When trirutile Ta$_{2}$ZnO$_{6}$ is calculated with PET-OMat-S (machine-learned potential), the cell volume per atom is 11.9 A^3/atom. In experiments on Ta2ZnO6 (Pbcn), the volume is 11.32 Å³/atom (diffraction). We ran MACE-MPA-0 (machine-learned potential) on orthorhombic Pt$_{2}$Ni$_{4}$Si$_{3}$ (space group Amm2) and found that its cell volume per atom is 12.7 A^3/atom. We ran PBEsol on hexagonal YSbTe$_{4}$ (space group P-6m2) (P = 1.5 GPa) and found that its cell volume per atom is 30.9 A^3/atom. When monoclinic GaInCu$_{2}$O$_{4}$ (space group C2/m) (P = 2.5 GPa) is calculated with PBEsol, the cell volume per atom is 12.0 A^3/atom. When orthorhombic ordered Ge$_{0.8}$Si$_{0.2}$ (space group Imma) (-2.25% isotropic strain within the (010) plane) is calculated with PET-MAD-S 1.6 (machine-learned potential), the cell volume per atom is 21.6 A^3/atom. We ran PBEsol on tetragonal SnTiSr$_{2}$O$_{6}$ (space group I4/m) ([001] axis strained uniaxially by +0.75%) and found that its cell volume per atom is 12.6 A^3/atom. We ran PBEsol on YGaN2 (space group R-3m) and found that its cell volume per atom is 11.8 A^3/atom. When rhombohedral GaBSb$_{2}$ (space group R3m) (P = 3 GPa) is calculated with r²SCAN, the cell volume per atom is 22.5 A^3/atom.